Q: What does DFT-HSE06 give for the (11-20) surface of ZrNiSi [P63mc] (4.0 Å film) (remark: doubtful)?
A: The calculated Eg^dir is 0.326 eV.

Q: What does DFT-r2SCAN give for tin mercury sulfide (SnHgS₂) [R3̄m]?
A: The calculated Eg^dir is 0.701 eV.

Task: estimate the HISS+SOC result for a nanosheet of indium aluminum sulfide (InAlS₃) [C2/m] (1 layer).
Answer: calculated Eg^dir 3.410 eV

Q: What does r2SCAN+D3(BJ)-ATM+SOC give for YSI [Pmmn]?
A: The calculated Eg^dir is 2.953 eV.

Task: estimate the HSE12s result for Mg₃S₂Se [Immm].
Answer: calculated Eg^dir 3.203 eV

Q: What does DFT-PBEsol give for rubidium tin indium chloride (RbSnInCl₆) [P312]?
A: The calculated Eg^dir is 2.906 eV.

Task: estimate the DFT-HSE06 result for a BeCd₃S₂Te₂(112̄0) slab [R3m] (10.5 Å film).
Answer: calculated Eg^dir 2.143 eV

Q: What does HISS+SOC give for MgCdSe2 [Cm]?
A: The calculated Eg^dir is 2.706 eV.

Task: estimate the HSEsol result for the (11-20) surface of CdInSbS [R3m] (11.0 Å film).
Answer: calculated Eg^dir 1.406 eV

Q: What does DFT-HSE06 give for the (11-20) surface of Pb2SnSTe2 [P3m1] (4.4 Å film)?
A: The calculated Eg^dir is 1.996 eV.

Q: What does HSE03 give for SrCu₂SiS₄ [I4̄2m]?
A: The calculated Eg^dir is 2.410 eV.
Experiment gives SrCu2SiS4 (P31) a smallest direct gap of 3.4 eV (powder, diffuse reflectance).

Q: What does HISS+SOC give for a Ga₄P₃Sb(010) slab [Cm] (5.9 Å film)?
A: The calculated Eg^dir is 1.226 eV.

Task: estimate the DFT-HSE06 result for alpha-PbO2 [Pbcn].
Answer: calculated Eg^dir 0.206 eV

Q: What does GW (G0W0@r2SCAN) give for a Ba₄SiGe(112̄0) slab [R3̄m] (5.5 Å film)?
A: The calculated Eg^dir is 0.752 eV.

Task: estimate the DFT-r2SCAN result for a Ca₂GeS₄(001) slab [Fddd] (7.5 Å film).
Answer: calculated Eg^dir 2.785 eV

Task: estimate the r2SCAN+D3(BJ) result for a nanosheet of Zr₂SSe₃ [Pmn2₁] (1 layer).
Answer: calculated Eg^dir 0.963 eV

Q: What does DFT-PBEsol give for a Na₅Cl₄Br(110) slab [C2/m] (7.6 Å film)?
A: The calculated Eg^dir is 4.292 eV.

Q: What does DFT-PBEsol give for a (100) slab of Ba-Ag-Bi compound BaAgBi [P4/nmm] (7.5 Å film)?
A: The calculated Eg^dir is 0.168 eV.

Q: What does WC give for an InSeO₃F(001) slab [P1̄] (6.5 Å film)?
A: The calculated Eg^dir is 3.537 eV.

Q: What does DFT-HSE06 give for the (100) surface of K4OBr2 [I4/mmm] (5.1 Å film)?
A: The calculated Eg^dir is 2.213 eV.

Q: What does DFT-PBEsol give for a (001) slab of sodium tin selenide (Na₄SnSe₄) [P4̄2₁c] (10.9 Å film)?
A: The calculated Eg^dir is 1.681 eV.

Q: What does N12-SX give for a nanosheet of SrS₂O₆ [R3] (1 layer)?
A: The calculated Eg^dir is 7.793 eV.

Task: estimate the rev-vdW-DF2 result for CdGeBr₄ [C2/m].
Answer: calculated Eg^dir 2.762 eV

Q: What does DFT-HSE06 give for the (100) surface of In2PAs [Pmn21] (4.2 Å film)?
A: The calculated Eg^dir is 2.409 eV.

Q: What does DFT-HSE06 give for CsRbPdSe2 [Imm2]?
A: The calculated Eg^dir is 2.442 eV.

Task: estimate the GW (G0W0@PBEsol) result for the (001) surface of CaTiF6 [Fm-3m] (12.3 Å film).
Answer: calculated Eg^dir 10.02 eV

Task: estimate the DFT-HSE06 result for a FeAsSe(010) slab [P2₁/c] (5.8 Å film).
Answer: calculated Eg^dir 1.284 eV
In the lab, bulk FeAsSe (P21/c) shows a band gap of 0.6 eV (Arrhenius slope of resistivity).

Q: What does DFT-PBEsol give for an anticotunnite Li₂O(010) slab (9.3 Å film)?
A: The calculated Eg^dir is 2.653 eV.

Q: What does DFT-HSE06 give for the (101) surface of Au2ZnAt4 [I-42m] (5.7 Å film)?
A: The calculated Eg^dir is 3.154 eV.

Task: estimate the N12-SX result for a GaAl₂PSb₂(100) slab [Imm2] (6.3 Å film).
Answer: calculated Eg^dir 0.811 eV

Q: What does HSEsol give for a wolframite InTaO₄(001) slab (10.3 Å film)?
A: The calculated Eg^dir is 4.309 eV.

Q: What does HSEsol give for BeP2 [P41212]?
A: The calculated Eg^dir is 2.114 eV.